Simulation summary

[HSE06] ordered Mg0.5Hg0.5GeAs2 (space group I-4, tetragonal), uniaxial strain ε = -1.2% along [001]: volume = 24.9 Å³ per atom
[rVV10] CuAu-type NbIr: volume = 16.7 Å³ per atom [experiment: volume = 15.67 Å³/atom (diffraction)]
[r2SCAN] ZrTaV2Ge2 (space group P4mm): volume = 15.9 Å³ per atom
[HSE06] ordered Si0.5Sn0.5 (space group Pmma, orthorhombic): volume = 26.8 Å³ per atom